Computed values

Calculations on NdScO3 in Pnma with vdW-DF-cx yield a C33 of 283 GPa, a C44 of 86.9 GPa and a C66 of 104 GPa.
Calculations on rock-salt NaBr in Fm-3m with r²SCAN yield a C33 of 48.1 GPa, a C44 of 10.8 GPa and a C66 of 10.8 GPa. Measurements on it find a C44 of 9.7 GPa (rock-salt, single crystal, 293 K).
With vdW-DF3-opt2, we obtain for orthorhombic Y-Cu compound YCu₂ in Imma a C33 of 130 GPa, a C44 of 17.7 GPa and a C66 of 18.2 GPa.
With BLYP, we obtain for hexagonal Cs₂W₃O₉(TeO₃) in P6₃ a C33 of 34.3 GPa, a C44 of 9.7 GPa and a C66 of 33.1 GPa.
With vdW-DF-cx, we obtain for rock-salt RbCl in Fm-3m a C33 of 38.7 GPa, a C44 of 4.4 GPa and a C66 of 4.4 GPa. As measured, RbCl (Fm-3m) has a C44 of 4.68 GPa (cubic, single crystal, 300 K).
With RPBE, we obtain for cubic La₂Zr₂O₇ (lanthanum zirconium oxide) in Fd-3m a C33 of 251 GPa, a C44 of 79.0 GPa and a C66 of 79.0 GPa.
Calculations on CrOCl in Pmmn with HSE06+D3 yield a C33 of 32.9 GPa, a C44 of 14.5 GPa and a C66 of 65.6 GPa.
With DFT-LDA, we obtain for tetragonal TbB₄ (terbium boride) in P4/mbm a C33 of 472 GPa, a C44 of 126 GPa and a C66 of 140 GPa.
Calculations on tetragonal rutile SnO₂ with GGA-PBEsol yield a C33 of 404 GPa, a C44 of 89.4 GPa and a C66 of 192 GPa. In experiments on it, the C33 is 449.6 GPa (cassiterite (rutile structure), 298 K), the C44 is 103.1 GPa (cassiterite (rutile structure), 298 K) and the C66 is 207.4 GPa (cassiterite (rutile structure), 298 K).
With rVV10, we obtain for cubic CeRu₄Sb₁₂ (cerium ruthenium antimonide) in Im-3 a C33 of 180 GPa, a C44 of 42.3 GPa and a C66 of 42.3 GPa.
With revPBE+D3, we obtain for cubic Ba in Im-3m a C33 of 11.9 GPa, a C44 of 10.8 GPa and a C66 of 10.8 GPa. Measurements on it find a C44 of 9.5 GPa (single crystal).
With r²SCAN, we obtain for L12 FeNi₃ a C33 of 294 GPa, a C44 of 147 GPa and a C66 of 147 GPa. Experimentally, it has a C44 of 124 GPa (298 K).
Calculations on fcc Cu with GGA-PBEsol yield a C33 of 210 GPa, a C44 of 93.9 GPa and a C66 of 93.9 GPa. When Cu (Fm-3m) is measured, the C44 is 75.4 GPa (fcc) and the C66 is 75.2 GPa (single crystal).
With revTPSS, we obtain for tetragonal WSi₂ a C33 of 581 GPa, a C44 of 219 GPa and a C66 of 223 GPa. Measurements on WSi2 (I4/mmm) find a C33 of 552.3 GPa, a C44 of 211.6 GPa and a C66 of 217.5 GPa.
Calculations on α-Mn₃O₄ with DFT-LDA yield a C33 of 289 GPa, a C44 of 37.5 GPa and a C66 of 37.5 GPa.
Calculations on h-HoMnO₃ with rVV10 yield a C33 of 316 GPa, a C44 of 90.9 GPa and a C66 of 55.6 GPa.
With rev-vdW-DF2, we obtain for body-centered orthorhombic BeH₂ a C33 of 91.1 GPa, a C44 of 33.3 GPa and a C66 of 23.9 GPa.
Calculations on alpha-Sn with rev-vdW-DF2 yield a C33 of 56.3 GPa, a C44 of 25.6 GPa and a C66 of 25.6 GPa. Experimentally, Sn (Fd-3m) has a C44 of 36 GPa (gray tin (α), single crystal).
Calculations on NASICON-type RbTi₂(PO₄)₃ with AM05 yield a C33 of 222 GPa, a C44 of 79.9 GPa and a C66 of 50.8 GPa.
Calculations on cubic Laves phase LaAl₂ with r2SCAN+D4 yield a C33 of 150 GPa, a C44 of 43.9 GPa and a C66 of 43.9 GPa.
With r2SCAN+D3, we obtain for L12 ZrRh₃ in Pm-3m a C33 of 358 GPa, a C44 of 159 GPa and a C66 of 159 GPa.
Calculations on monoclinic MnSiO₃ in P2₁/c with SCAN yield a C33 of 156 GPa, a C44 of 53.8 GPa and a C66 of 53.9 GPa.
Calculations on hcp Er with BEEF-vdW yield a C33 of 92.6 GPa, a C44 of 29.0 GPa and a C66 of 29.7 GPa. Measurements on it find a C33 of 85.54 GPa (hexagonal, single crystal, 298 K) and a C44 of 28.1 GPa (hcp, single crystal, 298 K, adiabatic).
With rVV10, we obtain for brucite Mg(OH)2 in P-3m1 a C33 of 70.1 GPa, a C44 of 26.2 GPa and a C66 of 56.3 GPa. As measured, Mg(OH)2 (P-3m1) has a C33 of 46.3 GPa (brucite, trigonal, single crystal, 300 K, Brillouin scattering) and a C44 of 21.7 GPa (brucite, trigonal, single crystal, 300 K, Brillouin scattering).